Computed values

r2SCAN meta-GGA predicts that tetragonal Mg4IrCu3 (space group P4/mmm, No. 123) has a single-crystal elastic constant C33 of 109.6 GPa, a single-crystal elastic constant C44 of 70.60 GPa, a ν_VRH of 0.362, a longitudinal sound velocity v_l (polycrystalline) of 4.424 km s⁻¹, a transverse acoustic velocity v_T in polycrystalline form of 2.056 km s⁻¹ and a Debye temperature from elastic constants of 279.3 K.

r2SCAN meta-GGA predicts that rhombohedral Ge6Si3C (space group R3m, No. 160) (under biaxial strain of +1.2% in the (0001) plane) has an electronic DOS in a window of about ±0.2 eV centered on the Fermi energy of 0.056 states/eV per atom, an energy difference ΔE with respect to the unstrained lattice of 3.473 meV atom⁻¹ and an average in-plane stress (tensile positive) of 2.354 GPa.

HSE06 hybrid DFT predicts that monoclinic aluminum niobate (space group C2/m, No. 12) (+1.5% uniaxial strain parallel to [010]) has a unit cell dimension a of 12.04 Å, a b lattice parameter of 3.818 Å, a cell parameter along the c axis of 6.437 Å, a crystal density of 4.329 g/cm^3, a nearest-neighbor distance averaged over all atoms of 1.856 Å and a distance from niobium to the closest atom in its first coordination shell of 1.779 Å. In experiments on AlNbO4 (C2/m), a = 12.156, b = 3.735, c = 6.489 Å (X-ray powder diffraction, on the paper's own axes).

DFT (PBEsol) predicts that orthorhombic PbSn2HgSe4 (space group Imma, No. 74) (Imma ordering, 62% unlike pairs) has a mean atomic volume of 26.0 Å3/atom.

PET-OMat-S (machine-learned potential) gives monoclinic Ru4Ag2CuNi5 (space group Cm, No. 8) (Cm ordering, 44% unlike pairs) a mean atomic volume of 13.2 Å3/atom.

PET-OMat-S (machine-learned potential) predicts that tetragonal MnPtNi2 (space group P4/mmm, No. 123) (remark: without LO-TO splitting) has a highest Γ-point phonon frequency of 250 cm⁻¹.

MACE-MPA-0 (machine-learned potential) predicts that hexagonal AuGaO2 (space group P6_3/mmc, No. 194) (using the AgGaO2 cell parameters) has a frequency of the lowest Γ-point optical mode (negative values denote imaginary frequencies) of 50.37 cm⁻¹.

r2SCAN meta-GGA predicts that tetragonal Ag4Cu3 (space group I4/mmm, No. 139) has an electronic DOS in a window of about ±0.2 eV centered on the Fermi energy of 0.279 states/eV per atom.

WC gives rhombohedral Sr2AuP (space group R3m, No. 160) (using the Ba2AuP cell parameters) an electron effective mass m* of 0.47 m₀.

rev-vdW-DF2 gives HgO (space group P3221) (+2% uniaxial strain along [11-20]) (remark: doubtful: two programs disagree under rev-vdW-DF2) a mean atomic volume of 16.8 Å3/atom. In experiments on unstrained HgO (Imm2), the volume is 16.13 Å³/atom (diffraction).

HSE06 hybrid DFT gives monoclinic Na6AsPS8 (space group Pm, No. 6) (+1% uniaxial strain parallel to [001]) a theoretical minimum vertical band gap of 3.437 eV.

r2SCAN meta-GGA gives orthorhombic ordered Mo0.5W0.5Co2Ni (space group Cmmm, No. 65) (under biaxial strain of +1.2% in the (010) plane) a mean atomic volume of 11.5 Å3/atom.

DFT (PBEsol) gives tetragonal Ta8Ru3Zn (space group P4/mmm, No. 123) a single-crystal elastic constant C33 of 323.1 GPa, a single-crystal elastic constant C44 of 104.1 GPa and a ν_VRH of 0.383.

BLYP predicts that cubic NbIrCu4 (space group F-43m, No. 216) has an electronic DOS in a window of about ±0.2 eV centered on the Fermi energy of 0.235 states/eV per atom.

SevenNet-l3i5 (machine-learned potential) predicts that Re5Al (space group Cmmm) (remark: without LO-TO splitting) has a highest Γ-point phonon frequency of 314 cm⁻¹.

DFT-LDA gives cubic TaNi (space group Pm-3m, No. 221) an electronic DOS in a window of about ±0.2 eV centered on the Fermi energy of 1.256 states/eV per atom.

AK13 gives trigonal ordered In0.5Al0.5As (space group P3m1, No. 156) an electron effective mass m* of 0.14 m₀.

DFT (PBEsol) gives La3Hg2Sn4 (space group C2/m) a theoretical bandgap of 0.00 eV.

DFT (PBEsol) gives trigonal MgHg5Te6 (space group P3m1, No. 156) (+0.5% uniaxial strain parallel to [11-20]) a mean atomic volume of 34.5 Å3/atom.

HSE06+D3(BJ) gives monoclinic NbSn2S6 (space group C2/m, No. 12) (remark: doubtful: it includes the strain energy of another functional's geometry) a heat of formation of -0.72 eV atom⁻¹.

rev-vdW-DF2 predicts that monoclinic Mo3S3Se2Te (space group Cm, No. 8) has a harmonic average of the effective mass of holes over crystal directions of 0.994 m₀.

r2SCAN meta-GGA predicts that tetragonal Mg4RuZn3 (space group P4/mmm, No. 123) has an electronic DOS in a window of about ±0.2 eV centered on the Fermi energy of 0.379 states/eV per atom.

PET-OMat-S (machine-learned potential) gives orthorhombic MnPt7 (space group Cmmm, No. 65) a mean atomic volume of 15.4 Å3/atom.

DFT (PBEsol) predicts that monoclinic Ba3Sr2CdO6 (space group C2, No. 5) has a theoretical bandgap of 2.29 eV.

r2SCAN+rVV10 gives orthorhombic C6H2F2N2O (space group P2_12_12_1, No. 19) an electron effective mass m* of 4.15 m₀.

HSE06 hybrid DFT gives Y3CoAl3Si2 (space group P-62m) a theoretical bandgap of 0.00 eV.

r2SCAN meta-GGA gives tetragonal ordered Hf0.5Zr0.5NbGa (space group I4mm, No. 107) a mean atomic volume of 18.6 Å3/atom.

HSE06 hybrid DFT predicts that tetragonal TaZnAl2 (space group I-4m2, No. 119) has a frequency of the lowest Γ-point optical mode (negative values denote imaginary frequencies) of 137.7 cm⁻¹.

PET-OMat-S (machine-learned potential) gives tetragonal Pt5Ni4Co (space group P4/mmm, No. 123) a heat of formation of -0.10 eV atom⁻¹.

DFT-LDA predicts that orthorhombic Ca2MnO3 (space group Immm, No. 71) (+3.6% uniaxial deformation along [010], cell otherwise fixed) (remark: doubtful) has a harmonic average of the effective mass of holes over crystal directions of 5.636 m₀.

DFT (PBEsol) predicts that rhombohedral CsCrTe2 (space group R3m, No. 160) (under biaxial strain of -1% in the (0001) plane) has a total magnetic moment per atom of 0.75 μB per atom.

DFT (PBEsol) predicts that monoclinic ordered Ga0.2Al0.8P0.4Sb0.5As0.1 (space group C2, No. 5) has a theoretical minimum vertical band gap of 0.670 eV.